Computed values

ordered In0.75Ga0.25As (Cm) | DFT (PBEsol) | calculated band gap: 0.00 eV [measured: In0.75Ga0.25As (alloy, F-43m): band gap = 0.57 eV (12 K, band-to-band photoluminescence peak)]
rutile SnO2 (P42/mnm), +3% biaxial strain in the (001) plane, other dimensions held | GW (G0W0 from PBE) | calculated smallest direct gap: 1.794 eV [measured: unstrained SnO2 (P42/mnm): optical gap = 3.63 eV (powder, diffuse reflectance)]